First-principles data

NbWCN (Pmm2, orthorhombic) by PBEsol => lattice constant a 2.839 Å, lattice constant b 2.920 Å, lattice constant c 5.076 Å, density 11.95 g/cm³, mean distance to the nearest neighbour 2.180 Å, shortest distance from N to its first shell of neighbours 2.197 Å
FeCoB (iron cobalt boride) (Ima2, orthorhombic) by LDA => lattice constant a 4.108 Å, lattice constant b 4.921 Å, lattice constant c 4.917 Å, density 8.391 g/cm³, mean distance to the nearest neighbour 2.084 Å, shortest distance from Co to its first shell of neighbours 2.090 Å
ScCu2GaO4 (scandium copper gallium oxide) (P312, trigonal) by PBEsol => lattice constant a 5.357 Å, lattice constant c 11.39 Å, density 5.382 g/cm³, mean distance to the nearest neighbour 1.886 Å, shortest distance from O to its first shell of neighbours 1.827 Å, longest distance from O to its first shell of neighbours 2.121 Å
copper (I4/mmm, tetragonal) by PBE => lattice constant a 2.976 Å, lattice constant c 2.721 Å, density 8.755 g/cm³, mean distance to the nearest neighbour 2.506 Å, shortest distance from Cu to another atom 2.506 Å [lab value: Cu (Fm-3m): density = 8940 kg/m³ (annealed)]
Sn2WSiO8 (R3m, rhombohedral) by r2SCAN => lattice constant a 5.828 Å, lattice constant c 32.46 Å, density 3.013 g/cm³, mean distance to the nearest neighbour 1.756 Å, shortest distance from Si to its first shell of neighbours 1.593 Å, longest distance from Si to its first shell of neighbours 1.635 Å
Cs3TiF7 (cesium titanium fluoride) (P4/mbm, tetragonal), +2.4% isotropic strain within the (001) plane by PBE => lattice constant a 8.872 Å, lattice constant c 6.235 Å, density 3.922 g/cm³, mean distance to the nearest neighbour 2.325 Å, shortest distance from Ti to its first shell of neighbours 1.891 Å, longest distance from Ti to its first shell of neighbours 1.896 Å [lab value: unstrained Cs3TiF7 (K3SiF7 type, P4/mbm): a = 8.473, c = 6.313 Å]
hexagonal zinc sulfide by PBE => lattice constant a 3.846 Å, lattice constant c 6.308 Å, density 4.005 g/cm³, mean distance to the nearest neighbour 2.357 Å [lab value: a = 3.85, c = 6.29 Å (wurtzite), density = 4.09 g/cm³ (wurtzite 2H, X-ray density)]
Pt2Si3 (platinum silicide) (P-3m1, trigonal) by PBE => lattice constant a 4.014 Å, lattice constant c 5.835 Å, density 9.677 g/cm³, mean distance to the nearest neighbour 2.491 Å
Mo-Ag compound MoAg (Cmmm, orthorhombic) by PBE => lattice constant a 3.362 Å, lattice constant b 4.131 Å, lattice constant c 4.743 Å, density 10.27 g/cm³, mean distance to the nearest neighbour 2.663 Å, shortest distance from Mo to its first shell of neighbours 2.663 Å
CuI (P4/nmm) by PBE+D3(BJ) => lattice constant a 4.022 Å, lattice constant c 6.216 Å, density 6.288 g/cm³, mean distance to the nearest neighbour 2.646 Å [lab value: CuI (cubic, F-43m): density = 5.62 g/cm³]
Al3NPAs (P3m1), -1.2% uniaxial strain along [0001] by PBEsol => lattice constant a 3.665 Å, lattice constant c 8.984 Å, density 3.191 g/cm³, mean transverse strain 0.313 %
MnV2CSn (P4/mmm, tetragonal) by PBE => lattice constant a 4.059 Å, lattice constant c 4.009 Å
CuZnS2 (copper zinc sulfide) (P3m1, trigonal), +3% isotropic strain within the (0001) plane by PBEsol => lattice constant a 3.778 Å, lattice constant c 6.045 Å, density 4.290 g/cm³, mean distance to the nearest neighbour 2.288 Å, shortest distance from Zn to its first shell of neighbours 2.320 Å, longest distance from Zn to its first shell of neighbours 2.323 Å
fluorite-type cobalt disilicide (Fm-3m, cubic) by LDA => lattice constant a 5.287 Å, density 5.175 g/cm³, mean distance to the nearest neighbour 2.289 Å [lab value: a = 5.365 Å (cubic), density = 4.9 g/cm³ (300 K)]
SnSe2 (P42/mnm) by PBEsol => lattice constant a 6.430 Å, lattice constant c 3.984 Å, density 5.578 g/cm³, mean distance to the nearest neighbour 2.665 Å [lab value: SnSe2 (trigonal, P-3m1): density = 6.01 g/cm³]
8H-silicon carbide (P63mc, hexagonal) by PBE => lattice constant a 3.100 Å, lattice constant c 20.27 Å, density 3.156 g/cm³, mean distance to the nearest neighbour 1.898 Å, shortest distance from Si to its first shell of neighbours 1.898 Å, longest distance from Si to its first shell of neighbours 1.906 Å [lab value: a = 3.079, c = 20.147 Å (8H1 (ccch stacking)); SiC (2H wurtzite, P63mc): density = 3.2 g/cm³ (single crystal, X-ray density, X-ray diffraction)]
magnesium germanium nitride (P3m1, trigonal), -2.25% isotropic strain within the (0001) plane by PBEsol => lattice constant a 3.141 Å, lattice constant c 5.443 Å, density 4.463 g/cm³, mean distance to the nearest neighbour 1.867 Å, longest distance from N to its first shell of neighbours 2.146 Å, strain normal to the (0001) plane 1.112 % [lab value: unstrained MgGeN2 (Pna21): density = 4.41 g/cm³ (X-ray density, X-ray powder diffraction)]
Cr21Fe2C6 (Fm-3m) by PBE => lattice constant a 10.54 Å
VSnS3Se (P3m1, trigonal), under uniaxial strain of -2.4% in the [1-100] direction by PBE+D3(BJ) => lattice constant a 3.460 Å, lattice constant c 11.59 Å, density 4.688 g/cm³, mean distance to the nearest neighbour 2.476 Å, shortest distance from Se to its first shell of neighbours 2.653 Å, longest distance from Se to its first shell of neighbours 2.656 Å
PdTaNbS6 (palladium tantalum niobium sulfide), freestanding sheet by PBE => lattice constant a 3.282 Å, lattice constant b 18.28 Å, mean distance to the nearest neighbour 2.413 Å, height between the outermost atoms 3.650 Å, shortest distance from S to its first shell of neighbours 2.345 Å, longest distance from S to its first shell of neighbours 2.626 Å
NaYbSe2 (sodium ytterbium selenide) (R-3m, rhombohedral), under uniaxial strain of -3% in the [1-100] direction by PBE => lattice constant a 3.995 Å, lattice constant c 21.16 Å, density 5.922 g/cm³, mean distance to the nearest neighbour 2.854 Å, shortest distance from Yb to its first shell of neighbours 2.805 Å, longest distance from Yb to its first shell of neighbours 2.835 Å [lab value: unstrained NaYbSe2 (phase I, rhombohedral, hexagonal axes, R-3m): a = 4.054, c = 20.746 Å (powder, synchrotron XRD)]
Na4Au2SbAs (Amm2, orthorhombic), +0.75% isotropic strain within the (100) plane by PBE => lattice constant a 5.912 Å, lattice constant b 9.228 Å, lattice constant c 7.369 Å, density 5.638 g/cm³, mean distance to the nearest neighbour 2.843 Å, shortest distance from Au to its first shell of neighbours 2.530 Å
Ta3CrN4 (C2/m), at 10 GPa by PBEsol => lattice constant a 4.912 Å, lattice constant b 2.837 Å, lattice constant c 11.19 Å, density 13.87 g/cm³, mean distance to the nearest neighbour 2.134 Å, mean distance from the Ta site to its 6 nearest neighbours 2.191 Å
Eu2AlSi6 (C2/m) by PBE+U => lattice constant a 8.020 Å, lattice constant b 8.643 Å, lattice constant c 10.84 Å, β of the conventional cell 100.9 °
YLuSi2O7 (C2), -0.75% biaxial strain in the (001) plane by PBE => lattice constant a 6.792 Å, lattice constant b 8.888 Å, lattice constant c 4.802 Å, density 5.057 g/cm³, mean distance to the nearest neighbour 1.747 Å, shortest distance from Si to its first shell of neighbours 1.638 Å
GaAl5N3P3 (Cm, monoclinic), +1% isotropic strain within the (001) plane by PBEsol => lattice constant a 12.68 Å, lattice constant b 3.513 Å, lattice constant c 8.432 Å, density 3.136 g/cm³, mean distance to the nearest neighbour 2.061 Å, shortest distance from P to its first shell of neighbours 2.242 Å
WMo2VS8 (tungsten molybdenum vanadium sulfide) (Pmm2, orthorhombic), +3% isotropic strain within the (001) plane by PBE+D3(BJ) => lattice constant a 3.243 Å, lattice constant b 12.23 Å, lattice constant c 5.416 Å, density 5.282 g/cm³, mean distance to the nearest neighbour 2.376 Å, shortest distance from V to its first shell of neighbours 2.348 Å
Bi4AsO4I (C2/m), -0.75% uniaxial strain along [001] by r2SCAN => lattice constant a 13.03 Å, lattice constant b 3.925 Å, lattice constant c 8.192 Å, density 9.022 g/cm³, mean distance to the nearest neighbour 2.425 Å, shortest distance from Bi to its first shell of neighbours 2.196 Å
AuIn2Sn2Sb (gold indium tin antimonide) (R3m, rhombohedral), -1.2% isotropic strain within the (0001) plane by r2SCAN => lattice constant a 4.467 Å, lattice constant c 28.42 Å, density 7.968 g/cm³, mean distance to the nearest neighbour 2.898 Å, shortest distance from Sn to its first shell of neighbours 2.783 Å, longest distance from Sn to its first shell of neighbours 3.267 Å
body-centered cubic lithium by PBEsol (remark: doubtful: the k-mesh, or the interpolation on it, may be too coarse) => lattice constant a 3.437 Å, density 0.568 g/cm³, mean distance to the nearest neighbour 2.976 Å, shortest distance from Li to another atom 2.976 Å [lab value: a = 3.5 Å (bcc, 298 K), density = 0.534 g/cm³ (specific gravity)]
Zr2TiTaSi8 (zirconium titanium tantalum silicide) (P2, monoclinic) by PBEsol => lattice constant a 4.880 Å, lattice constant b 8.729 Å, lattice constant c 4.883 Å, density 5.820 g/cm³, mean distance to the nearest neighbour 2.564 Å, β of the conventional cell 119.3 °
BST50 (Amm2, orthorhombic), +1.2% isotropic strain within the (001) plane by PBEsol => lattice constant a 7.932 Å, lattice constant b 5.646 Å, lattice constant c 5.556 Å, density 5.562 g/cm³, mean distance to the nearest neighbour 2.062 Å, shortest distance from O to its first shell of neighbours 1.879 Å